Simulation summary

r2SCAN run on modified spinel dimagnesium silicate, +1.2% biaxial strain parallel to (001) finished: mean atomic volume = 9.7 Å³ per atom [experiment: unstrained Mg2SiO4 (Imma): volume 9.61 Å³/atom (diffraction)]
PBEsol run on BaNaBiS3 (space group P21/m) finished: mean atomic volume = 26.0 Å³ per atom
PBEsol run on HfMnRhFe (space group P-42m) finished: mean atomic volume = 14.1 Å³ per atom
PET-OMAD-S (machine-learned potential) run on In3Al2PSb4 (space group C2), +1.5% biaxial strain parallel to (001) finished: mean atomic volume = 30.6 Å³ per atom